crystal  space group  case  theory  mean atomic volume [Å3/atom]  expt.
VTaRh6  No. 123  -  r²SCAN  13.9  -
ScMo2B6  No. 191  -  r²SCAN  8.9  -
Ti2MoSn  No. 123  -  MS-B86bl  17.2  -
Al4PAs3  No. 12  -  GFN1-xTB (tight binding)  16.6  -
Hf3ZrCN3  No. 107  -  PET-OMat-S (machine-learned potential)  12.0  -
BiInF4  No. 15  -  r²SCAN  19.5  -
Ca3Al2Se6  No. 146  -  r2SCAN+rVV10  27.7  -
Sr2Cu2GeSi  No. 99  -  LDA  20.8  -
ZnTe  No. 181  -  r²SCAN  25.9  ZnTe (F-43m): volume 28.22 Å³/atom (diffraction)
GaSb  -  +1% (001) biaxial strain  mBEEF  29.5  -
SrTiF5  No. 15  at p = 4.5 GPa  r2SCAN+D3(BJ)  12.7  -
NaBa2AgBr6  No. 146  -  MACE-MPA-0 (machine-learned potential)  36.9  -
Hf2ZrCN2  No. 156  +3% [11-20] uniaxial strain  HSE12s  12.2  -
AlBN2  Pmc21  -  optPBE-vdW  8.2  -
LaCo2B2  No. 139  -2% (001) biaxial strain  LDA  12.3  -
Ag2In2SeS3  No. 5  +1% (001) biaxial strain  HSE12  25.7  -